DFT results

La4YCu5 [P4/mmm] was studied in PET-OMat-S (machine-learned potential), where its bulk modulus B0 equals 56 GPa.

Within PBEsol, orthorhombic Y3Ni [#62] is found to have a calculated band gap of 0.00 eV. Measurements on it find a band gap of 0 eV (metallic, no gap).

tetragonal MnCu2Ni [#123] was studied in r²SCAN, where its magnetic moment per atom equals 1.20 μB/atom.

The (11-20) face of rhombohedral Mg2Pb3S3Se2 [#166] (6.0 Å thick) was studied in r²SCAN, where its γ_surf equals 0.58 J/m^2.

Within rev-vdW-DF2, HfNb2WC3 [R3m] is found to have a DOS near EF (about ±0.4 eV) of 0.367 states/eV per atom.

A neutral Lu vacancy in Lu2GeSiO7 [Cm] (33-atom cell) was studied in BEEF-vdW, where its net spin magnetic moment per cell equals 3 μ_B and its largest local magnetic moment (spin contribution) equals 0.495 μ_B.

Within r²SCAN, the neutral point defect V_In in orthorhombic Ti3InO [#63] (periodic cell with 30 atoms) is found to have a DOS near EF (about ±0.4 eV) of 0.669 states/eV per atom.

Within TASK, Ba4Sr2O5N [C2] (close pair) is found to have a net spin magnetic moment per cell of 2 μ_B and a largest local magnetic moment (spin contribution) of 0.716 μ_B.

rhombohedral Pd20Te7 [#148] was studied in LDA, where its DOS near EF (about ±0.4 eV) equals 0.461 states/eV per atom.

Within HSE06, the neutral point defect v_V in rhombohedral V3N2 [#167] (periodic cell with 40 atoms) is found to have a DOS near EF (about ±0.4 eV) of 0.368 states/eV per atom.

Zn substituting for Al (next to 8 Al, 4 Co, 1 Cu and 1 Ru) in RuCo3CuAl3 [P4mm] (1 in 12) was studied in r²SCAN, where its lattice parameter a equals 2.999 Å, its unit-cell parameter c equals 10.95 Å, its average distance from the impurity site to the 14 nearest atoms equals 2.715 Å and its per-atom volume change ΔV/V0 equals -0.124 %.

Within HISS, a neutral Hf interstitial in Hf6PdAs2 [P31m] (27-atom cell) is found to have a DOS near EF (about ±0.4 eV) of 0.473 states/eV per atom.

Within r2SCAN+rVV10+SOC, the point defect Co_Ta (6-fold site) in epsilon-TaN [#189] (substituted fraction x = 1/18) is found to have a DOS near EF (about ±0.4 eV) of 0.150 states/eV per atom.

The (10-11) face of rhombohedral Pd2CuSn4 [#166] (7.4 Å thick) was studied in PBEsol, where its DOS near EF (about ±0.2 eV) equals 0.403 states/eV per atom.

Within PBEsol, a slab model of the (110) surface of La2AgCu (ca. 8 Å thick) is found to have a lattice parameter a of 5.219 Å, a unit-cell edge length b of 7.207 Å, a mean distance to the closest neighbouring atom of 3.047 Å and a thickness d from the bottommost to the topmost atom of 5.231 Å.

Within HSE06, a neutral Se interstitial in ScGeSe [P4/nmm] (24-atom cell) is found to have a DOS near EF (about ±0.4 eV) of 0.146 states/eV per atom.

The (100) surface of BaAu2GaAl [P4/nmm] (4.6 Å film) was studied in HSE06 (remark: doubtful: it includes the strain energy of another functional's geometry), where its γ_surf equals 0.71 J/m^2.

The point defect Br_Mg in tetragonal MgC2 [#136] (substituted fraction x = 1/16) was studied in WC, where its calculated highest occupied to lowest unoccupied eigenvalue gap equals 0.318 eV.

A two-dimensional (2D) nanosheet of orthorhombic CuAsSe2 [#62] (1 ML) was studied in HSE06+D3(BJ), where its calculated band gap equals 0.50 eV.

Within PBEsol, the point defect Na_Hf in tetragonal ordered Hf0.5Ti0.5Al [#123] (substituted fraction x = 1/8) is found to have a DOS near EF (about ±0.4 eV) of 0.803 states/eV per atom.

The point defect In_Mg (site 3 of 3) in rhombohedral Mg5ZnO6 [#146] (substituted fraction x = 1/20) was studied in r²SCAN, where its lattice parameter a equals 5.697 Å, its unit-cell parameter c equals 15.41 Å, its average distance from the impurity site to the 4 nearest atoms equals 2.126 Å and its per-atom volume change ΔV/V0 equals 1.990 %.

The (101) surface of Ag4Cu3 [I4/mmm] (8.4 Å film) was studied in PBEsol, where its γ_surf equals 1.39 J/m^2.

Within r²SCAN, the (001) face of orthorhombic Pt6Cu5Sb [#71] (17.8 Å thick) is found to have a DOS near EF (about ±0.2 eV) of 0.441 states/eV per atom.

Within PBEsol, monoclinic PtSeTe [#11] is found to have an atomic volume of 22.1 Å^3/atom.

Be substituting for Pt in Pt2B [P63/mmc] (1 in 16) was studied in PBEsol, where its DOS near EF (about ±0.4 eV) equals 0.432 states/eV per atom.

The neutral point defect V_Sr in monoclinic SrPO3F [#14] (periodic cell with 24 atoms) was studied in TM, where its net spin magnetic moment per cell equals 2 μ_B and its largest local magnetic moment (spin contribution) equals 0.374 μ_B.

Zn4RuO6 [R-3c] was studied in HSE06, where its largest local magnetic moment (spin contribution) equals 1.628 μ_B.

tetragonal Zr2PtSi2 [#127] was studied in PBEsol (remark: without LO-TO splitting), where its highest optical phonon frequency at Γ equals 448 cm⁻¹.

Within SOGGA, tetragonal ordered Hf0.5Zr2.5Cu5 [#139] is found to have a DOS near EF (about ±0.4 eV) of 0.636 states/eV per atom.

The (110) surface of Ta2NbMo3 [P4/mmm] (9.0 Å film) was studied in r2SCAN+SOC, where its DOS near EF (about ±0.2 eV) equals 0.817 states/eV per atom.

A slab model of the (100) surface of HfAgZn (slab thickness of about 8 Å, indexed in the ordered cell, Ag atoms nearest the surface replaced with Au) was studied in r2SCAN-L, where its vacuum work function equals 3.96 eV.

Within HSE03, the (010) face of monoclinic Fr2Na3I5 [#12] (4.9 Å thick) is found to have a calculated lowest direct bandgap of 4.295 eV.